Simulation summary

NiAuIn (space group P3m1) by PBEsol -> density 12.60 g/cm³, mean distance to the nearest neighbour 2.578 Å, lattice constant a 4.398 Å, lattice constant c 11.66 Å, mean distance from the Au site to its 14 nearest neighbours 3.062 Å
Li$_{3}$CaGaTe$_{4}$ (space group P-43m) by PBEsol -> density 4.044 g/cm³, mean distance to the nearest neighbour 2.730 Å, lattice constant a 6.409 Å, mean distance from the Ca site to its 10 nearest neighbours 3.088 Å
fluorite-type ScH2 (space group Fm-3m) by PBEsol -> density 2.952 g/cm³, mean distance to the nearest neighbour 2.047 Å, lattice constant a 4.728 Å, mean distance from the Sc site to its 8 nearest neighbours 2.047 Å [measured: density 2.851 g/cm³ (CaF2 type, 298 K), a = 4.783 Å (cubic)]
Ge$_{2}$ZrTiO$_{6}$ (space group I4mm) by LDA -> density 4.991 g/cm³, mean distance to the nearest neighbour 1.941 Å, lattice constant a 5.382 Å, lattice constant c 8.739 Å, mean distance from the Ge site to its 8 nearest neighbours 2.517 Å
Ca$_{2}$ScNbO$_{6}$ (space group I4/m) by PBE -> density 4.131 g/cm³, mean distance to the nearest neighbour 2.094 Å, lattice constant a 5.585 Å, lattice constant c 8.094 Å, mean distance from the Ca site to its 12 nearest neighbours 2.835 Å
Ge$_{4}$SiC$_{3}$ (space group P3m1) by PBE -> density 4.962 g/cm³, mean distance to the nearest neighbour 1.926 Å, lattice constant a 3.119 Å, lattice constant c 14.08 Å, mean distance from the Si site to its 3 nearest neighbours 1.884 Å
Ge$_{2}$SnSe$_{2}$Te (space group I4/mmm) by LDA -> density 6.202 g/cm³, mean distance to the nearest neighbour 2.748 Å, lattice constant a 4.127 Å, lattice constant c 17.28 Å, mean distance from the Ge site to its 6 nearest neighbours 2.893 Å
AlInP$_{2}$ (space group P3m1) by PBEsol -> density 4.002 g/cm³, mean distance to the nearest neighbour 2.433 Å, lattice constant a 3.889 Å, lattice constant c 19.36 Å, mean distance from the P site to its first shell of neighbours 2.515 Å
Pt$_{4}$Ni$_{4}$Ge$_{3}$Ti$_{5}$ (space group Pm) by PBEsol -> density 10.88 g/cm³, mean distance to the nearest neighbour 2.479 Å, lattice constant a 4.951 Å, lattice constant b 4.353 Å, lattice constant c 10.45 Å, β of the conventional cell 93.94 °
ScYAl$_{2}$O$_{6}$ (space group P-3m1) by PBEsol -> density 4.286 g/cm³, mean distance to the nearest neighbour 1.921 Å, lattice constant a 3.330 Å, lattice constant c 11.45 Å, mean distance from the Sc site to its 6 nearest neighbours 2.145 Å
pyrochlore La$_{2}$Hf$_{2}$O$_{7}$ (space group Fd-3m) by PBEsol -> density 8.071 g/cm³, mean distance to the nearest neighbour 2.148 Å, lattice constant a 10.71 Å, mean distance from the Hf site to its 6 nearest neighbours 2.084 Å [measured: density 7.84 g/cm³ (pyrochlore), a = 10.792 Å (polycrystal, 295 K, synchrotron X-ray diffraction)]
TiPdGe (space group P-62m) by PBEsol -> density 8.244 g/cm³, mean distance to the nearest neighbour 2.549 Å, lattice constant a 6.553 Å, lattice constant c 3.687 Å, mean distance from the Pd site to its 12 nearest neighbours 2.790 Å [measured: a = 6.603, c = 3.7 Å (293 K, diffraction)]
CaRuN$_{2}$ (space group R3m) by rev-vdW-DF2 -> density 4.895 g/cm³, mean distance to the nearest neighbour 1.973 Å, lattice constant a 3.347 Å, lattice constant c 17.75 Å, mean distance from the Ca site to its 3 nearest neighbours 2.203 Å
Zn4TeSe3 (space group P-43m) by r2SCAN -> density 5.383 g/cm³, mean distance to the nearest neighbour 2.489 Å, lattice constant a 5.780 Å, mean distance from the Zn site to its 4 nearest neighbours 2.504 Å
monoclinic GaPS2Se2 (space group No. 10) by PBE+D3(BJ) -> density 4.647 g/cm³, mean distance to the nearest neighbour 2.390 Å, lattice constant a 5.723 Å, lattice constant b 3.343 Å, lattice constant c 6.037 Å, β of the conventional cell 93.29 °
In$_{2}$BAlN$_{4}$ (space group Cm) by PBE -> density 5.628 g/cm³, mean distance to the nearest neighbour 1.815 Å, lattice constant a 11.74 Å, lattice constant b 3.257 Å, lattice constant c 5.645 Å, β of the conventional cell 117.9 °
Pb2SnTiO6 (space group Imm2) by PBE -> density 8.254 g/cm³, mean distance to the nearest neighbour 2.052 Å, lattice constant a 5.792 Å, lattice constant b 8.066 Å, lattice constant c 5.829 Å, mean distance from the Sn site to its 6 nearest neighbours 2.093 Å
Mn6AuAlC2 (space group P4/mmm) by PBEsol -> density 8.632 g/cm³, mean distance to the nearest neighbour 2.056 Å, lattice constant a 3.797 Å, lattice constant c 7.705 Å, mean distance from the Au site to its 12 nearest neighbours 2.765 Å
Ta$_{3}$CB$_{2}$ (space group Amm2) by r2SCAN -> density 13.24 g/cm³, mean distance to the nearest neighbour 1.969 Å, lattice constant a 6.593 Å, lattice constant b 7.745 Å, lattice constant c 5.661 Å, mean distance from the B site to its 5 nearest neighbours 2.123 Å
hcp Tc (space group P63/mmc) by PBE -> density 11.29 g/cm³, mean distance to the nearest neighbour 2.713 Å, lattice constant a 2.750 Å, lattice constant c 4.400 Å, shortest distance from Tc to another atom 2.713 Å [measured: density 11.5 g/cm³ (hexagonal, 293.15 K), a = 2.735, c = 4.388 Å (hcp, 298 K)]
BiInH$_{6}$ (space group Fm-3m) by PBEsol -> density 4.288 g/cm³, mean distance to the nearest neighbour 1.946 Å, lattice constant a 7.994 Å, mean distance from the In site to its 6 nearest neighbours 1.928 Å
CsCl-type GdCd by PBEsol -> density 8.744 g/cm³, mean distance to the nearest neighbour 3.216 Å, lattice constant a 3.714 Å, mean distance from the Cd site to its 8 nearest neighbours 3.216 Å [measured: a = 3.748 Å (CsCl type, 298 K)]
MgCoO2 (space group Pmmm) by PBE -> density 5.042 g/cm³, mean distance to the nearest neighbour 2.103 Å, lattice constant a 2.937 Å, lattice constant b 3.010 Å, lattice constant c 4.293 Å, mean distance from the Mg site to its 6 nearest neighbours 2.117 Å
La$_{2}$MnAlO$_{6}$ (space group P4/mmm) by PBE -> density 6.548 g/cm³, mean distance to the nearest neighbour 2.078 Å, lattice constant a 3.876 Å, lattice constant c 7.693 Å, mean distance from the Mn site to its 6 nearest neighbours 1.948 Å
MnCd$_{2}$ZnO$_{4}$ (space group P3m1) by PBEsol -> density 5.962 g/cm³, mean distance to the nearest neighbour 2.046 Å, lattice constant a 3.432 Å, lattice constant c 11.17 Å, mean distance from the Mn site to its 4 nearest neighbours 2.024 Å
WTaS$_{3}$Te (space group P3m1) by PBE+D3(BJ) -> density 8.517 g/cm³, mean distance to the nearest neighbour 2.502 Å, lattice constant a 3.223 Å, lattice constant c 12.75 Å, mean distance from the Ta site to its 6 nearest neighbours 2.655 Å
LuAuSSe (space group I4$_{1}$md) by r2SCAN -> density 8.883 g/cm³, mean distance to the nearest neighbour 2.696 Å, lattice constant a 5.391 Å, lattice constant c 12.43 Å, mean distance from the Au site to its 5 nearest neighbours 2.837 Å
Al$_{3}$AsSb$_{2}$ (space group I-4m2) by PBEsol -> density 4.080 g/cm³, mean distance to the nearest neighbour 2.581 Å, lattice constant a 4.253 Å, lattice constant c 17.97 Å, mean distance from the Al site to its 4 nearest neighbours 2.603 Å
VNbSe$_{4}$ (space group P-6m2) by PBE+D3(BJ) -> density 6.283 g/cm³, mean distance to the nearest neighbour 2.541 Å, lattice constant a 3.365 Å, lattice constant c 12.39 Å, mean distance from the Se site to its 3 nearest neighbours 2.541 Å
HgCr$_{2}$S$_{4}$ (space group Fd-3m), -3% [110] uniaxial strain by PBEsol -> density 5.526 g/cm³, mean distance to the nearest neighbour 2.389 Å, shortest distance from S to its first shell of neighbours 2.367 Å, longest distance from S to its first shell of neighbours 2.489 Å, mean transverse strain 1.013 % [measured: unstrained HgCr2S4 (spinel, Fd-3m): density 5.32 g/cm³]
ReMoO$_{6}$ (space group P4/mmm) by PBEsol -> density 5.867 g/cm³, mean distance to the nearest neighbour 1.871 Å, lattice constant a 3.766 Å, lattice constant c 7.545 Å, mean distance from the Re site to its 6 nearest neighbours 1.873 Å
Ga$_{4}$B$_{2}$N$_{3}$P$_{3}$ (space group P3m1) by rev-vdW-DF2 -> density 4.469 g/cm³, mean distance to the nearest neighbour 1.970 Å, lattice constant a 3.104 Å, lattice constant c 19.39 Å, mean distance from the Ga site to its first shell of neighbours 2.528 Å